formula & space group & functional & result & experimental value \\
\hline
tetragonal BiOI & No. 129 & HSE06+D3 & formation energy per atom -1.00 eV per atom & - \\
Gd2Ta3CN4 & No. 194 & r2SCAN & formation energy per atom -1.32 eV per atom & - \\
Cu2SnTe3 & No. 9 & HSE06 & calculated E_g (direct) 0.44 eV; density ρ 5.99 g/cm^3 & Cu2SnTe3 (phase not stated): density 6.23 g/cm³ (directly measured, not X-ray) \\
NaCdAs & No. 62 & PBE & atomic volume 23.4 Å3/atom & volume 22.71 Å³/atom (diffraction) \\
Y2ScPt3 & No. 62 & r2SCAN & formation energy per atom -1.31 eV per atom & - \\
Ca2Fe2Si2N & No. 12 & r2SCAN & magnetization M 0.00 μ_B/atom & - \\
Sr2MnRuO6 & I4/m & r2SCAN+rVV10 & atomic volume 11.7 Å3/atom & - \\
K2CoTe2 & No. 72 & r2SCAN+rVV10 & density ρ 3.83 g/cm^3; ΔE vs. competing phases 21 meV/atom; cohesive energy E_c 3.16 eV per atom & - \\
ZnNi2WO6 & No. 146 & r2SCAN+U & density ρ 7.28 g/cm^3; ΔE vs. competing phases 49 meV/atom & - \\
SrCuSi2O6 & P4/m & r2SCAN & formation energy per atom -2.63 eV per atom & - \\
Ni3Be4B3 & P63mc & PBE & density ρ 5.13 g/cm^3; cohesive energy E_c 4.97 eV per atom; DOS(E_F) 0.21 per eV per atom & - \\
LiGa2BrCl6 & No. 5 & r2SCAN+rVV10 & shear modulus G 5.1 GPa; Young's modulus 13 GPa & - \\